Calculated properties

[DFT-r2SCAN] PtPdSi2 (space group P21/m), +1.2% biaxial strain in the (010) plane: density of states N(E) averaged over approximately E_F ± 0.2 eV = 0.243 states/eV per atom, total energy per atom referenced to zero strain = 3.013 meV/atom, average in-plane stress (tensile positive) = 2.572 GPa
[DFT-PBEsol] tetragonal Pr2Zr2O5S2 (space group No. 139), biaxially strained by -1.5% in the (001) plane: mean atomic volume = 16.8 Å^3/atom
[DFT-r2SCAN] tetragonal HgTe (space group No. 136): mean atomic volume = 37.7 Å^3/atom; vs experimental value: HgTe (F-43m): volume 33.70 Å³/atom (diffraction)
[DFT-PBEsol] orthorhombic CdZr3O (space group No. 63): mean atomic volume = 17.7 Å^3/atom
[DFT-r2SCAN] orthorhombic MnB4 (space group No. 71), biaxially strained by +2.4% in the (100) plane: net spin moment = 0.13 Bohr magnetons per atom
[PET-OMat-S (machine-learned potential)] monoclinic Bi2YInO6 (space group No. 7), biaxially strained by -1.2% in the (001) plane: mean atomic volume = 15.0 Å^3/atom
[HSE06+D3] trigonal Ga3AlSe3S (space group No. 156), biaxially strained by -0.75% in the (0001) plane: out-of-plane strain ε_⊥ for the (0001) orientation = 0.542 %
[DFT (LDA)] monoclinic AuTlBr4 (space group No. 12) (remark: doubtful): hole eff. mass (directional harmonic avg.) = 1.186 m0
[DFT-PBEsol] orthorhombic HfNb2P (space group No. 63), biaxially strained by +3% in the (001) plane: mean atomic volume = 17.6 Å^3/atom
[MS0] rhombohedral Cs3Rb2AuSbP (space group No. 160): mean atomic volume = 40.5 Å^3/atom
[PET-OMat-S (machine-learned potential)] tetragonal Ni8Al (space group No. 139): mean atomic volume = 11.0 Å^3/atom
[rVV10] monoclinic C18H10F2N2 (space group No. 14): bulk modulus B_0 = 14 GPa
[TM] tetragonal ZrTiPt2Pd4 (space group No. 123): density of states N(E) averaged over approximately E_F ± 0.2 eV = 0.363 states/eV per atom
[MACE-MPA-0 (machine-learned potential)] triclinic Au8In2Bi (space group No. 2), biaxially strained by +1.6% in the (100) plane (remark: doubtful): total energy per atom referenced to zero strain = 1.242 meV/atom, average in-plane stress (tensile positive) = 0.596 GPa
[DFT-HSE06] monoclinic Ca8Te3SeCl8 (space group No. 12): computed smallest direct gap = 2.479 eV
[PBEsol+DMFT] cubic TiTcPtAl (space group No. 216): largest paramagnetic-state d-shell local moment at long times = 0.057 μB, maximum short-time (τ = 0) d-shell moment = 1.567 μB